Li2CN2 (dilithium cyanamide) (space group R-3m) was studied in RPA@r2SCAN, where its E_form equals -0.68 eV per atom.
InRhLi2 (space group F-43m) was studied in HISS, where its atomic volume equals 15.3 A^3/atom.
Within PET-MAD-S 1.6 (machine-learned potential), LaSF (space group P-6m2) is found to have an atomic volume of 19.8 A^3/atom. When LaSF (P4/nmm) is measured, the volume is 18.96 Å³/atom (diffraction).
ZrGeO4 (space group Cmmm) (+0.8% biaxial strain in the (010) plane) was studied in DD-r2SCANH, where its calculated smallest valence-to-conduction band gap at the same k-point equals 3.709 eV.
Within DFT-HSE06, InCd2AgSe4 (space group Cm) is found to have an atomic volume of 28.7 A^3/atom.
NbScGe (space group P4/nmm) was studied in MACE-MPA-0 (machine-learned potential) (remark: without LO-TO splitting), where its highest phonon wavenumber at q = 0 (without LO–TO splitting) equals 230 cm-1.
Within PBEsol+SOC, Zn2PdCa2 (space group Immm) is found to have a mean density of states in a window of roughly ±0.2 eV centred on E_F of 0.561 states/eV per atom.
AlSbSiSe (space group P3m1) was studied in r2SCAN+D3(BJ), where its hole conductivity effective mass (directional harmonic mean) equals 0.372 m0.